Computed values

formula  symmetry  functional  remark  result  experiment
WTiTe8  P422  PBEsol  doubtful  shear modulus (Hill average) 21.84 GPa; Young's modulus (Hill average) 55.62 GPa; elastic constant C11 94.41 GPa; elastic constant C12 22.14 GPa; elastic constant C13 10.66 GPa; elastic constant C33 93.24 GPa  -
CuFeSe2 (copper iron diselenide)  P3m1  MACE-MPA-0 (machine-learned potential)  -  shear modulus (Hill average) 11.22 GPa; Young's modulus (Hill average) 31.53 GPa; elastic constant C11 61.81 GPa; elastic constant C12 45.34 GPa; elastic constant C13 48.34 GPa; elastic constant C33 102.4 GPa  -
zinc-blende gallium monophosphide  -  PET-MAD-S 1.6+D3(BJ) (machine-learned potential)  -  shear modulus (Hill average) 50.43 GPa; Young's modulus (Hill average) 125.3 GPa; elastic constant C11 126.0 GPa; elastic constant C12 58.40 GPa; elastic constant C44 65.94 GPa; Poisson's ratio (Hill average) 0.242  shear modulus = 56.5 GPa, Young's modulus = 142 GPa, C11 = 140.5 GPa (cubic), C12 = 62 GPa (zincblende, 300 K), C44 = 70.33 GPa (single crystal, 300 K), Poisson's ratio = 0.31 (single crystal)
halite (common salt)  -  TPSS  -  shear modulus (Hill average) 13.76 GPa; Young's modulus (Hill average) 33.95 GPa; elastic constant C11 44.34 GPa; elastic constant C12 9.73 GPa; elastic constant C44 11.79 GPa; Poisson's ratio (Hill average) 0.234  shear modulus = 15.3 GPa (halite), Young's modulus = 40 GPa (rock salt), C11 = 48.7 GPa (halite, single crystal), C12 = 12.3 GPa (adiabatic), C44 = 12.6 GPa (rocksalt, single crystal, adiabatic), Poisson's ratio = 0.25 (298 K)
GaAl2N3  Cmc21  PBEsol  -  shear modulus (Hill average) 114.7 GPa; Young's modulus (Hill average) 288.1 GPa; energy of mixing from AlN and GaN in the P63mc structure 2.500 meV/atom; Poisson's ratio (Hill average) 0.256; Vickers hardness (empirical estimate) 17.31 GPa; longitudinal speed of sound in a polycrystal 9.062 km/s  -
In2PSb  P3m1  PET-OMAD-S (machine-learned potential)  -  shear modulus (Hill average) 21.21 GPa; Young's modulus (Hill average) 55.74 GPa; elastic constant C11 77.90 GPa; elastic constant C12 39.03 GPa; elastic constant C13 28.41 GPa; elastic constant C33 103.1 GPa  -
LiNiO6I  P312  PBE  -  shear modulus (Hill average) 28.95 GPa; Young's modulus (Hill average) 75.67 GPa; elastic constant C11 219.4 GPa; elastic constant C12 76.26 GPa; elastic constant C13 12.85 GPa  -
Si3C2Ge  I-4m2  MACE-MPA-0 (machine-learned potential)  doubtful: it relaxed to a cell whose proportions differ from the given one's by over 8%  shear modulus (Hill average) 65.56 GPa; Young's modulus (Hill average) 170.7 GPa; elastic constant C11 243.8 GPa; elastic constant C12 69.62 GPa; elastic constant C13 111.0 GPa; elastic constant C33 226.0 GPa  -
Na3Ag2Cl5  Immm  r2SCAN  -  shear modulus (Hill average) 13.93 GPa; Young's modulus (Hill average) 36.92 GPa  -
NbTiBa2O6  Fm-3m  MACE-MPA-0 (machine-learned potential)  -  shear modulus (Hill average) 87.35 GPa; Young's modulus (Hill average) 220.9 GPa; highest zone-centre vibration of the computed cell 607.5 cm⁻¹; Poisson's ratio (Hill average) 0.264; longitudinal speed of sound in a polycrystal 6.655 km/s; transverse speed of sound in a polycrystal 3.767 km/s  -
Ge7Si5  C2  PBEsol  -  shear modulus (Hill average) 55.60 GPa; Young's modulus (Hill average) 135.1 GPa; Poisson's ratio (Hill average) 0.215; Vickers hardness (empirical estimate) 8.396 GPa  -
In7AlN8  P-42m  GFN1-xTB (tight binding)  -  shear modulus (Hill average) 32.74 GPa; Young's modulus (Hill average) 86.27 GPa; elastic constant C11 112.5 GPa; elastic constant C12 61.70 GPa; elastic constant C13 62.19 GPa; elastic constant C33 112.0 GPa  -
Ni4Pt3Mn5  Pm  PET-OMat-S (machine-learned potential)  not the ground state  shear modulus (Hill average) 73.24 GPa; Young's modulus (Hill average) 184.2 GPa; highest zone-centre vibration of the computed cell 284.1 cm⁻¹; Poisson's ratio (Hill average) 0.258; longitudinal speed of sound in a polycrystal 4.384 km/s; transverse speed of sound in a polycrystal 2.506 km/s  -
CoFeAs2  Pmn21  MACE-MPA-0 (machine-learned potential)  -  shear modulus (Hill average) 88.97 GPa; Young's modulus (Hill average) 222.1 GPa; Poisson's ratio (Hill average) 0.248; longitudinal speed of sound in a polycrystal 5.686 km/s; transverse speed of sound in a polycrystal 3.292 km/s; elastic Debye temperature 458.2 K  -
AgInS2 (silver indium disulfide)  C2/m  r2SCAN+D4  -  shear modulus (Hill average) 25.31 GPa; Young's modulus (Hill average) 68.67 GPa; Poisson's ratio (Hill average) 0.357; longitudinal speed of sound in a polycrystal 4.330 km/s; transverse speed of sound in a polycrystal 2.044 km/s; elastic Debye temperature 253.8 K  AgInS2 (chalcopyrite, I-42d): Debye temperature = 201 K
Pb6SeSTe4  Cmmm  PBEsol  -  shear modulus (Hill average) 27.05 GPa; Young's modulus (Hill average) 68.16 GPa; highest zone-centre vibration of the computed cell 176.6 cm⁻¹; Poisson's ratio (Hill average) 0.260; longitudinal speed of sound in a polycrystal 3.184 km/s; transverse speed of sound in a polycrystal 1.814 km/s  -
Ni3Pd2  C2/m  EAM (force field)  -  shear modulus (Hill average) 44.69 GPa; Young's modulus (Hill average) 122.0 GPa; Poisson's ratio (Hill average) 0.364; longitudinal speed of sound in a polycrystal 4.543 km/s; transverse speed of sound in a polycrystal 2.098 km/s; elastic Debye temperature 301.4 K  -
Ti2N2ClBr  Pmm2  PBE+D3(BJ)  -  shear modulus (Hill average) 34.46 GPa; Young's modulus (Hill average) 82.92 GPa  -
PdNiK4As4  C2/m  PET-OMat-S (machine-learned potential)  -  shear modulus (Hill average) 10.95 GPa; Young's modulus (Hill average) 27.49 GPa; highest zone-centre vibration of the computed cell 308.3 cm⁻¹; energy of mixing from K2NiAs2 and K2PdAs2 in the Cmcm structure 0.389 meV/atom; Poisson's ratio (Hill average) 0.255; longitudinal speed of sound in a polycrystal 3.022 km/s  -
In2AlGa2As5  P1  PET-MAD-S 1.6 (machine-learned potential)  -  shear modulus (Hill average) 34.01 GPa; Young's modulus (Hill average) 85.95 GPa; highest zone-centre vibration of the computed cell 336.8 cm⁻¹; energy of mixing from In2Ga3As5 and In2Al3As5 in the C2 structure 1.087 meV/atom  -
CoRh  P-6m2  SevenNet-l3i5 (machine-learned potential)  -  shear modulus (Hill average) 73.87 GPa; Young's modulus (Hill average) 195.5 GPa; elastic constant C11 269.1 GPa; elastic constant C12 136.1 GPa; elastic constant C13 123.3 GPa; elastic constant C33 366.5 GPa  -
GaInCdO4  Imma  MACE-MPA-0+D3(BJ) (machine-learned potential)  -  shear modulus (Hill average) 45.47 GPa; Young's modulus (Hill average) 123.0 GPa; energy of mixing from CdIn2O4 and CdGa2O4 in the Fd-3m structure 17.83 meV/atom  -
zinc-blende AlP  F-43m  PBEsol  -  shear modulus (Hill average) 45.50 GPa; Young's modulus (Hill average) 116.2 GPa; elastic constant C11 127.8 GPa; elastic constant C12 66.32 GPa; elastic constant C44 59.17 GPa; Poisson's ratio (Hill average) 0.277  -
Mg4TeSSe2  I-42m  PET-MAD-S 1.6 (machine-learned potential)  -  shear modulus (Hill average) 17.53 GPa; Young's modulus (Hill average) 46.72 GPa; highest zone-centre vibration of the computed cell 325.7 cm⁻¹; energy of mixing from Mg2SSe and Mg2TeSe in the P-4m2 structure 3.108 meV/atom; Poisson's ratio (Hill average) 0.333; longitudinal speed of sound in a polycrystal 4.687 km/s  -
rock-salt lead monoselenide  Fm-3m  PBE  -  shear modulus (Hill average) 26.73 GPa; Young's modulus (Hill average) 67.34 GPa; elastic constant C11 113.7 GPa; elastic constant C12 13.29 GPa; elastic constant C44 17.04 GPa; Poisson's ratio (Hill average) 0.260  shear modulus = 26.2 GPa (isotropic average of measured elastic constants), Young's modulus = 64.8 GPa, C11 = 123.7 GPa (300 K), C12 = 19 GPa (300 K), C44 = 16 GPa (cubic), Poisson's ratio = 0.29 (rock salt, ultrasonic sound velocity)
Ga3InAl2As2N4  P1  PBEsol  -  shear modulus (Hill average) 66.83 GPa; Young's modulus (Hill average) 171.1 GPa; highest zone-centre vibration of the computed cell 684.3 cm⁻¹; energy of mixing from Al2InGa3As6 and Al2InGa3N6 in the P31m structure 150.8 meV/atom; Poisson's ratio (Hill average) 0.280; longitudinal speed of sound in a polycrystal 6.312 km/s  -
Se (elemental selenium)  C2  MACE-MPA-0+D3(BJ) (machine-learned potential)  doubtful: it relaxed to a cell whose proportions differ from the given one's by over 8%  shear modulus (Hill average) 7.23 GPa; Young's modulus (Hill average) 19.41 GPa; Poisson's ratio (Hill average) 0.343; longitudinal speed of sound in a polycrystal 2.575 km/s; transverse speed of sound in a polycrystal 1.258 km/s; elastic Debye temperature 137.4 K  Se (P3121): shear modulus = 9 GPa, Debye temperature = 151.7 K (0 to 4.5 K, calorimetric); Se (amorphous): Young's modulus = 10 GPa, Poisson's ratio = 0.331 (298 K), longitudinal speed of sound = 1.84 km/s (ultrasonic), transverse speed of sound = 0.96 km/s (290 K)
cubic strontium hafnium oxide  Pm-3m  SevenNet-0 (machine-learned potential)  -  shear modulus (Hill average) 96.44 GPa; Young's modulus (Hill average) 242.8 GPa; elastic constant C11 337.0 GPa; elastic constant C12 83.21 GPa; elastic constant C44 80.17 GPa; Poisson's ratio (Hill average) 0.259  SrHfO3 (Pnma): Young's modulus = 219.8 GPa (polycrystal); SrHfO3 (orthorhombic perovskite, Pnma): shear modulus = 87.9 GPa (ceramic, 298 K, 91% dense, ultrasonic pulse-echo)
AuSbTe2  R3m  PET-MAD-S 1.6 (machine-learned potential)  -  shear modulus (Hill average) 19.60 GPa; Young's modulus (Hill average) 51.51 GPa; elastic constant C11 78.35 GPa; elastic constant C12 32.43 GPa; elastic constant C13 33.89 GPa; elastic constant C33 61.16 GPa  -
SnGeSb4Se8  Cm  PET-OMat-S+D3(BJ) (machine-learned potential)  -  shear modulus (Hill average) 17.13 GPa; Young's modulus (Hill average) 45.05 GPa  -
MnFe2  P-3m1  MEAM (force field)  -  shear modulus (Hill average) 77.25 GPa; Young's modulus (Hill average) 197.3 GPa; elastic constant C11 259.5 GPa; elastic constant C12 79.30 GPa; elastic constant C13 83.79 GPa; elastic constant C33 318.9 GPa  -
Ta5ZrC6  P-3m1  PET-OMat-S (machine-learned potential)  -  shear modulus (Hill average) 182.9 GPa; Young's modulus (Hill average) 453.9 GPa; elastic constant C11 525.1 GPa; elastic constant C12 161.5 GPa; elastic constant C13 191.5 GPa; elastic constant C33 487.5 GPa  -